Computed values

Dy5Tl3 [I4/mcm, No. 140], nonmagnetic calculation by DFT-r2SCAN -> mean atomic volume 27.9 Å³/atom
CdZn [R-3m, No. 166], nonmagnetic calculation by DFT-r2SCAN -> ΔHf 0.11 eV/atom
TmVO4 [I41/a, No. 88], substitutional Si impurity at the vanadium site by DFT-r2SCAN -> width of the acceptor-related luminescence band at room temperature 0.66 eV
NbPt3 [Pmmn, No. 59] by DFT-r2SCAN -> mean atomic volume 15.6 Å³/atom; vs experiment: NbPt3 (P21/m): volume = 15.35 Å³/atom (diffraction)